First-principles data

| Compound | Space group | System | Functional | Remark | Result | lab value |
|---|---|---|---|---|---|---|
| orthorhombic Nb5TiN6 | Cmmm, orthorhombic | - | WC | - | formation enthalpy -1.51 eV/atom | - |
| hexagonal Al3InC3 | P-6m2, hexagonal | +0.5% uniaxial strain along [0001] | DFT-LDA | - | electronic density of states near the Fermi level (within about 0.2 eV) 0.272 states/eV per atom | - |
| tetragonal PbRbI2Br | P4/mmm, tetragonal | at 1.5 GPa | HSE06@PBE | - | theoretical lowest direct band-gap energy E_dir 1.579 eV | - |
| Zn2CdHgTe4 | P-42m | - | PET-OMat-S (machine-learned potential) | - | cell volume per atom 32.9 Å³ per atom | - |
| tetragonal perovskite barium titanate | - | -1.2% biaxial strain in the (110) plane | GW (G0W0@PBEsol) | - | theoretical VBM–CBM gap 3.44 eV | unstrained BaTiO3 (P4mm): band gap 3.2 eV |
| tetragonal VTiHfN3 | I4mm, tetragonal | - | DFT (PBEsol) | - | electronic density of states near the Fermi level (within about 0.2 eV) 0.517 states/eV per atom | - |
| Pr6MnPt7Cd16 | Fm-3m | - | DFT (PBE) | - | unit cell dimension a 13.80 Å | - |
| monoclinic PdPtIr2Si4 | Pm, monoclinic | +1.6% biaxial strain in the (001) plane | optB86b-vdW | - | electronic density of states near the Fermi level (within about 0.2 eV) 0.169 states/eV per atom | - |
| tetragonal Al2NP | P-4m2, tetragonal | - | r2SCAN meta-GGA | without LO-TO splitting | top zone-centre optical mode 534 cm⁻¹ | - |
| cubic FeLaS3 | Pm-3m, cubic | - | SevenNet-0 (machine-learned potential) | - | K0 84 GPa | - |
| delta1-molybdenum mononitride | - | - | DFT (PBE) | - | electronic density of states near the Fermi level (within about 0.2 eV) 0.562 states/eV per atom; average Fermi velocity 6.111 10⁵ m/s | - |
| monoclinic Ru6Ta5Ti | P2/m, monoclinic | -3% biaxial strain in the (010) plane | r2SCAN meta-GGA | - | cell volume per atom 15.1 Å³ per atom | - |
| zincochromite (zinc chromite) | - | - | DFT (PBEsol) | not the ground state | max. atomic spin moment ms 2.395 μB | - |
| orthorhombic TiMn2O5 | Cmcm, orthorhombic | - | r2SCAN meta-GGA | - | max. atomic spin moment ms 3.780 μB | - |
| hcp iron | P63/mmc, hexagonal | - | DFT (PBE) | - | stiffness matrix element C13 145.8 GPa; stiffness matrix element C33 608.4 GPa; stiffness matrix element C44 173.8 GPa | - |
| cubic zinc telluride | - | - | HSE06@PBE | - | theoretical lowest direct band-gap energy E_dir 2.202 eV | band gap 2.2 eV (approximate) |